Computed values

## Sr5Ir3O12 [P-62m]
r2SCAN meta-GGA results
cell parameter a: 9.844 Å
lattice parameter c: 3.269 Å

## Ti3Ni4Si4 [C2/m], point defect Hf_{Ti} (6-fold site), site fraction 1/9
HSE06 hybrid DFT results
calculated HOMO-LUMO gap: 0.000 eV

## Fe6Si [R-3m]
OFR2 results
average DOS within approximately ±0.4 eV of the Fermi level: 0.753 states/eV per atom
spin polarization near the Fermi level: -13.06 %
largest on-site spin moment: 2.401 μ_B

## Ta5Cr [Cmmm]
BEEF-vdW results
average DOS within approximately ±0.2 eV of the Fermi level: 1.193 states/eV per atom

## LaBi2O4I [P4/mmm], point defect Xe_{i}^0, 32-atom supercell, referenced to the pure elements
SevenNet-0 (machine-learned potential) results
defect formation energy: 4.67 eV

## Pd3Ag [Pm-3m], (111) surface, 6.8 Å film
r2SCAN meta-GGA results
average nearest-neighbor distance: 2.771 Å
slab thickness between the outermost nuclei: 4.732 Å
shortest interatomic distance: 2.765 Å

## La6SiP2S3 [C2/m], neutral S vacancy (site 2 of 2), 36-atom cell, from the pure elements
r2SCAN meta-GGA results
defect formation energy: 5.37 eV

## Ti2Rh2ZnCu [C2/m]
rMS-RPBEl results
remark: doubtful: it includes the strain energy of another functional's geometry
TiRhZn–TiRhCu mixing energy (Cmcm endmembers as reference): -6.420 meV atom⁻¹

## Cs2PaF7 [C2/c], (001) surface, 7.0 Å slab
HSE06 hybrid DFT results
surface energy per unit area: 0.11 J m⁻²

## InN [F-43m], Pt substituting for In, 1 in 27
OFR2 results
remark: doubtful
total magnetic moment per cell: 1 μ_B
largest on-site spin moment: 0.445 μ_B

## Cu6Zn [R-3], (10-11) surface, 8.5 Å film
r2SCAN+D3(BJ) results
calculated Eg: 0.00 eV

## Ba6Ni2S7O [C2]
DFT (PBEsol) results
average O nearest-neighbor distance: 1.806 Å
average S nearest-neighbor distance: 2.406 Å

## Th2N2S [P-3m1], (11-20) surface, 8.0 Å slab
HISS+SOC results
calculated Eg: 2.84 eV

## BaMnO3 [R3m]
r2SCAN meta-GGA results
cell parameter a: 5.664 Å
lattice parameter c: 20.88 Å

## Cu3NiAl6 [Amm2]
OFR2 results
average DOS within approximately ±0.4 eV of the Fermi level: 0.378 states/eV per atom

## Nb3Rh [P4/mmm], point defect Ti_{Nb} (next to 8 Nb), site fraction 1/24
HSE06 hybrid DFT results
substitution energy E_sub: 0.24 eV

## Hf3Ir3Co3Al2In [Imm2]
AM05 results
magnetic moment per atom: 0.24 Bohr magnetons per atom

## YRh4CuGa2 [P4/mmm], point defect Rh_{Ga}^0 (8-fold site), periodic cell with 32 atoms
r2SCAN meta-GGA results
average DOS within approximately ±0.4 eV of the Fermi level: 0.693 states/eV per atom

## NbCr [Pm-3m], (110) surface, 6.5 Å film
DFT (PBEsol) results
average DOS within approximately ±0.2 eV of the Fermi level: 1.282 states/eV per atom
spin polarization near the Fermi level: -2.50 %
largest on-site spin moment: 1.417 μ_B

## K2MnHgCl6 [P-1]
r2SCAN meta-GGA results
remark: not the ground state
largest on-site spin moment: 4.519 μ_B

## Sc2ZrAl6 [P6/mmm], (10-10) surface, 6.6 Å film
DFT (PBEsol) results
work function Φ: 4.26 eV

## LaAuS2 [Pmma], (001) surface, 5.8 Å slab
HSE06 hybrid DFT results
average nearest-neighbor distance: 2.510 Å
slab thickness between the outermost nuclei: 3.656 Å
shortest interatomic distance: 2.358 Å

## L12 Au3Cu, point defect Pt_{Au}, site fraction 1/24
AM05 results
remark: doubtful: it includes the strain energy of another functional's geometry
substitution energy E_sub: -0.21 eV

## α-MnMoO4, point defect Ga_{Mn} (site 2 of 2), site fraction 1/4
r2SCAN+rVV10 results
remark: not the ground state
calculated largest gap near EF: 0.943 eV
calculated HOMO-LUMO gap: 0.203 eV

## MgCe2Si2 [P4/mbm], point defect V_{Ce}^0, periodic cell with 30 atoms
DFT (PBEsol) results
remark: doubtful: the average over energy may be far from the value at the Fermi level itself, and can even change the other way
spin polarization near the Fermi level: 36.02 %

## YCo2Si2 [I4/mmm], (100) surface, 7.7 Å slab
HSE06 hybrid DFT results
remark: doubtful: it includes the strain energy of another functional's geometry
surface energy per unit area: 2.47 J m⁻²

## Ta2W3Mo2 [C2/m], Hf substituting for Ta, 1 in 8
DFT (PBEsol) results
average DOS within approximately ±0.4 eV of the Fermi level: 0.585 states/eV per atom

## Ca6Pt5Ag [Cmmm]
PET-OMat-S (machine-learned potential) results
modulus of rigidity (Hill average): 18.96 GPa
isotropic Young's modulus in the Voigt–Reuss–Hill (VRH) scheme: 51.73 GPa
ν_VRH: 0.364
isotropic aggregate VP: 3.267 km/s
isotropic aggregate VS: 1.510 km/s
Debye temperature derived from elastic moduli: 180.6 K

## ZnAl2Se4 [I-42m], (101) surface, 4.9 Å slab
DFT-LDA results
remark: doubtful: it includes the strain energy of another functional's geometry
surface energy per unit area: 0.51 J m⁻²

## TlNiO3 [Pnma], (001) surface, 10.4 Å film
HISS results
remark: doubtful: it includes the strain energy of another functional's geometry
surface energy per unit area: 0.93 J m⁻²

## LaAuO [R-3m], (11-20) surface, 4.1 Å slab
SCAN+rVV10 results
ionization energy: 4.31 eV

## GdAlO3 perovskite [Pnma]
B3PW91 results
calculated largest gap near EF: 7.108 eV
calculated HOMO-LUMO gap: 7.108 eV
largest on-site spin moment: 6.837 μ_B
experimental value: optical gap = 7.08 eV (host exciton energy), ordered moment = 6.1 μB (for Gd, below 0.83 of the Néel temperature, neutron diffraction)